First-principles data

Task: estimate the PBEsol+D3 result for triclinic ordered AgAl₀.₅In₀.₅Se₀.₅S₁.₅ (space group P1) (remark: doubtful: it includes the strain energy of another functional's geometry).
Answer: ΔE_mix vs. C2 Ag₂In₂SeS₃ and C2 Ag₂Al₂SeS₃ 0.495 meV atom⁻¹

Q: What does DFT-HSE06 give for MgCd3S4 (space group P-43m) (-1.6% biaxial strain in the (001) plane)?
A: The lowest ω_opt(Γ) (< 0 if imaginary) is 57.02 1/cm.

Task: estimate the DFT-PBEsol result for cubic Hf₂PdAu (space group Fm-3m).
Answer: enthalpy of formation -0.5 eV per atom

Q: What does optB86b-vdW give for TiIr7 (space group Fm-3m) (+2% biaxial strain in the (001) plane)?
A: The volume per atom is 15 Å3/atom.

Task: estimate the DFT-r2SCAN result for cubic IrSbTe (space group P2₁3).
Answer: enthalpy of formation -0.5 eV per atom

Q: What does DFT-r2SCAN give for CdTe (shear strain of +3.38% between the [001] and [110] directions) (remark: without LO-TO splitting)?
A: The highest-frequency Γ mode without LO–TO splitting is 137 1/cm.
Experimentally, unstrained CdTe (F-43m) has a highest zone-centre phonon of 141 cm⁻¹ (Raman scattering).

Task: estimate the DFT-HSE06 result for trigonal SnGe₂ (space group P-3m1) (-1% (0001) biaxial strain).
Answer: volume per atom 26 Å3/atom

Q: What does HISS give for tetragonal HfZrZnAg (space group P4mm) (in the unit cell of HfZrAuAg)?
A: The DOS within ~0.2 eV of E_F is 0.223 states/eV per atom and the Fermi-surface average of v_F is 7.348 10⁵ m/s.

Q: What does HSE06+D3(BJ) give for monoclinic PS₂ (space group C2)?
A: The calculated minimum direct band gap is 3.124 eV.

Q: What does AM05 give for tetragonal MnFeAgAl₃ (space group I4/mmm) (remark: doubtful: it includes the strain energy of another functional's geometry)?
A: The enthalpy of formation is -0.2 eV per atom.

Q: What does r2SCAN+SOC give for In2BSb3 (space group P3m1)?
A: The enthalpy of formation is 0.2 eV per atom.

Task: estimate the DFT-HSE06 result for trigonal ordered LiNbSe₁.₅S₀.₅ (space group P3m1) (remark: without LO-TO splitting).
Answer: highest-frequency Γ mode without LO–TO splitting 424 1/cm